formula	space group	measured	method	result
MgAl2GeN4	I-42m	-	Boltzmann equation in r2SCAN	fractional contribution of intermode tunnelling to κ_ph at T = 300 K from the phonon Boltzmann equation in r2SCAN 0.18 %; κ_L,max/κ_L,min at 300 K (r2SCAN, BTE) 1.04; r2SCAN BTE phonon thermal conductivity κ_ph in the direction of poorest heat conduction at 300 K 89.98 W/m·K; r2SCAN BTE mode-averaged phonon linewidth normalized by frequency at 300 K 0.25 %; r2SCAN direction-averaged lattice thermal conductivity κ_L at 300 K 92.4 W/m·K
cubic double perovskite Ba2ZnUO6	-	-	r2SCAN+U	crystal density 7.55 g/cc; signed distance to the hull of all other phases (positive above) 8 meV/atom
SiSe	Cmc21	-	QSGW with the vertex	vertex-corrected QSGW band gap 1.45 eV; minimum vertical gap E_g,dir at the vertex-corrected QSGW level 1.52 eV
Al4CO4	Cmc21	-	DD-RSH-CAM	calculated VBM–CBM gap 6.72 eV
RbKTe	P4/nmm	-	HSE06+D3	calculated E_g (direct) 2.81 eV; crystal density 3.44 g/cc; signed distance to the hull of all other phases (positive above) 36 meV/atom
PbW2O8	P2/c	-	a learned potential, harmonic, on a structure that the potential relaxed and DFT didn't	MLIP-predicted lowest ω_opt(Γ) (< 0 if imaginary) 66 cm⁻¹; MLIP highest zone-center phonon frequency without the non-analytical correction 944 cm⁻¹; lowest cell-doubling zone-boundary phonon frequency (MLIP, imaginary modes shown as negative) 37 cm⁻¹; imaginary soft-mode frequency from an ML potential (most negative value, 0 if none) 0 cm⁻¹; upper limit of the phonon spectrum predicted by an ML potential 973 cm⁻¹; mean phonon frequency ⟨ω⟩ (MLIP) 395 cm⁻¹
LiAsTeO6	P-31c	-	HSE06	calculated E_g (direct) 4.96 eV
K3FeO3	C2/m	volume 18.04 Å³/atom (diffraction)	r²SCAN	V/N 17.7 Å3/atom